Computed values

Formula; Space group; Case; Functional; Remark; Result; lab value
TiTaNbC3; P3m1; P_C (next to 3 Ta and 3 Ti), doped with 3.7% phosphorus; DFT (PBE); -; density of electronic states g(E) within roughly 0.4 eV on either side of the Fermi level 0.313 states/eV per atom; -
Al2Cu; Cmcm; -; revPBE; -; density of electronic states g(E) within roughly 0.4 eV on either side of the Fermi level 0.342 states/eV per atom; -
AuCdSb; F-43m; neutral V_Sb, 24-atom simulation cell; DFT (PBEsol); -; density of electronic states g(E) within roughly 0.4 eV on either side of the Fermi level 0.339 states/eV per atom; -
NbMoAs2; P-3m1; -; LAK; -; density of electronic states g(E) within roughly 0.4 eV on either side of the Fermi level 0.442 states/eV per atom; -
ordered PbGe2.5Si2.5; P3m1; neutral V_Si (site 3 of 5), 36-atom simulation cell; TPSS; -; density of electronic states g(E) within roughly 0.4 eV on either side of the Fermi level 0.228 states/eV per atom; -
Ti4InAlC2; P-6m2; neutral In vacancy, 32-atom cell; PBE+rVV10L; -; density of electronic states g(E) within roughly 0.4 eV on either side of the Fermi level 0.484 states/eV per atom; -
NbSi3C4; P3m1; -; DFT (PBE); -; density of electronic states g(E) within roughly 0.4 eV on either side of the Fermi level 0.312 states/eV per atom; -
HfSeTe; -; nanosheet; DFT (PBEsol); -; density of electronic states g(E) within roughly 0.4 eV on either side of the Fermi level 0.223 states/eV per atom; -
Ta5NbN3; Cm; O substituting for N (site 2 of 2), 1 in 9; DFT (PBE); -; density of electronic states g(E) within roughly 0.4 eV on either side of the Fermi level 0.414 states/eV per atom; -
LuFe2; Fd-3m; -; LAK; -; "density of electronic states g(E) within roughly 0.4 eV on either side of the Fermi level 0.808 states/eV per atom; spin polarisation of the electronic states near the Fermi level -65.91 %; maximum site-projected spin moment 2.738 μ_B"; ordered moment = 1.7 μB (C15 cubic Laves, for Fe, neutron diffraction)
ordered W0.5Mo0.5N; P63/mmc; Sn_Mo, doped with 25% tin; r²SCAN+rVV10; -; density of electronic states g(E) within roughly 0.4 eV on either side of the Fermi level 0.390 states/eV per atom; -
C49 zirconium disilicide; -; -; DFT (PBEsol); -; density of electronic states g(E) within roughly 0.4 eV on either side of the Fermi level 0.246 states/eV per atom; -
Sn6As3I2Cl; C2/m; neutral Sn_I, 36-atom simulation cell; DFT (PBE); -; density of electronic states g(E) within roughly 0.4 eV on either side of the Fermi level 0.263 states/eV per atom; -
C15 KBi2; -; neutral V_K, 24-atom simulation cell; revPBE; doubtful: the k-mesh, or the interpolation on it, may be too coarse; density of electronic states g(E) within roughly 0.4 eV on either side of the Fermi level 0.314 states/eV per atom; -
V2AlC MAX phase; P63/mmc; P substituting for C, 1 in 8; DFT (PBEsol); -; density of electronic states g(E) within roughly 0.4 eV on either side of the Fermi level 0.598 states/eV per atom; -
FeCo3Ni3Ge; P4mm; Cr_Fe, on 1 of 4 sublattice sites; DFT (PBEsol); doubtful; "density of electronic states g(E) within roughly 0.4 eV on either side of the Fermi level 1.013 states/eV per atom; spin polarisation of the electronic states near the Fermi level -27.42 %; total spin moment m_s of the cell 24.17 μ_B; maximum site-projected spin moment 2.618 μ_B"; -
Pt10In2AsP; Pmmm; -; r²SCAN+rVV10; -; density of electronic states g(E) within roughly 0.4 eV on either side of the Fermi level 0.201 states/eV per atom; -
ordered Hf0.6Zr0.4N; Immm; -; DFT (PBE); -; density of electronic states g(E) within roughly 0.4 eV on either side of the Fermi level 0.309 states/eV per atom; -
CdSnTe3; R3m; vanadium incorporated on the Sn sublattice, on 1 of 7 sublattice sites; r2SCAN meta-GGA; -; "density of electronic states g(E) within roughly 0.4 eV on either side of the Fermi level 0.538 states/eV per atom; spin polarisation of the electronic states near the Fermi level -0.69 %; total spin moment m_s of the cell 2.171 μ_B; maximum site-projected spin moment 1.974 μ_B"; -
Zr3Cu2Au2Pb2; Amm2; -; DFT (PBEsol); -; density of electronic states g(E) within roughly 0.4 eV on either side of the Fermi level 0.489 states/eV per atom; -
CuCoAl2; P4/mmm; neutral Co_Al, 32-atom simulation cell; DFT (PBE); -; "density of electronic states g(E) within roughly 0.4 eV on either side of the Fermi level 0.486 states/eV per atom; spin polarisation of the electronic states near the Fermi level -8.25 %; total spin moment m_s of the cell 3.844 μ_B; maximum site-projected spin moment 1.227 μ_B"; -
L10 NiCu; P4/mmm; neutral Cu vacancy, 32-atom cell; DFT (PBEsol); doubtful; "density of electronic states g(E) within roughly 0.4 eV on either side of the Fermi level 1.192 states/eV per atom; spin polarisation of the electronic states near the Fermi level -14.36 %; total spin moment m_s of the cell 2.112 μ_B"; -
Pt2Ru3; I4/mmm; Pd_Pt, 25% Pd doping, -0.8% biaxial strain in the (001) plane; DFT (PBEsol); -; density of electronic states g(E) within roughly 0.4 eV on either side of the Fermi level 1.103 states/eV per atom; -
bcc strontium; -; Cs_Sr, doped with 3.12% cesium; DFT (PBEsol); doubtful: the average over energy may be far from the value at the Fermi level itself, and can even change the other way; density of electronic states g(E) within roughly 0.4 eV on either side of the Fermi level 1.293 states/eV per atom; -